{"compound": "K4MgCr2F11", "space_group": "P4/mmm", "method": "r2SCAN+U", "V/N [Å³/atom]": 14.6}
{"compound": "TbRuB2", "space_group": "Pnma", "method": "PBE", "V/N [Å³/atom]": 12.6}
{"compound": "Tm6TlIn", "space_group": "Fm-3m", "method": "r²SCAN", "V/N [Å³/atom]": 27.0}
{"compound": "Pb2Li2O5", "space_group": "#11", "method": "r²SCAN", "V/N [Å³/atom]": 13.3}
{"compound": "TaBa2AgO6", "space_group": "#225", "method": "r²SCAN", "V/N [Å³/atom]": 14.2}
{"compound": "CrWO4", "space_group": "I41md", "method": "r2SCAN+U", "V/N [Å³/atom]": 10.7}
{"compound": "Cd3PI3", "space_group": "Pm", "method": "r²SCAN", "V/N [Å³/atom]": 36.7}
{"compound": "PdLaKO3", "space_group": "#12", "lab value": "volume 15.97 Å³/atom (294 K, diffraction)", "method": "r²SCAN", "V/N [Å³/atom]": 16.0}
{"compound": "Mg4S5O18", "space_group": "#11", "method": "r2SCAN+rVV10", "V/N [Å³/atom]": 11.4}
{"compound": "titanium tetrafluoride", "space_group": "#139", "method": "r2SCAN+rVV10", "V/N [Å³/atom]": 11.8}
{"compound": "TbIrGe", "space_group": "Pnma", "method": "PBE", "V/N [Å³/atom]": 19.1}
{"compound": "Cu2B3S4", "space_group": "#160", "method": "PBE", "V/N [Å³/atom]": 14.5}
{"compound": "AlK3P2", "space_group": "#72", "lab value": "AlK3P2 (P-1): volume 29.67 Å³/atom (diffraction)", "method": "r²SCAN", "V/N [Å³/atom]": 28.8}
{"compound": "Ca4PNCl2", "space_group": "#166", "method": "r2SCAN+rVV10", "V/N [Å³/atom]": 21.7}
{"compound": "Fe2NiNa2O5", "space_group": "#160", "method": "r2SCAN+U", "V/N [Å³/atom]": 10.4}
{"compound": "Li2GeTeO6", "space_group": "#146", "method": "r2SCANh", "V/N [Å³/atom]": 10.3}
{"compound": "Pd2NaP", "space_group": "#166", "method": "r²SCAN", "V/N [Å³/atom]": 18.8}
{"compound": "Ca2MnO3", "space_group": "C2/c", "method": "r2SCAN+U", "V/N [Å³/atom]": 12.8}
{"compound": "Rb2SnB2O6", "space_group": "#166", "method": "r²SCAN", "V/N [Å³/atom]": 13.6}
{"compound": "VLi2HO2", "space_group": "#164", "method": "r²SCAN", "V/N [Å³/atom]": 8.6}
{"compound": "tungsten trifluoride", "space_group": "#167", "method": "r²SCAN", "V/N [Å³/atom]": 14.1}
{"compound": "Cu7Na3S7", "space_group": "#187", "method": "r²SCAN", "V/N [Å³/atom]": 17.2}
{"compound": "ZnPd2Mn", "space_group": "#139", "method": "r²SCAN", "V/N [Å³/atom]": 14.3}
{"compound": "NiWSi", "space_group": "#63", "method": "PBE", "V/N [Å³/atom]": 12.4}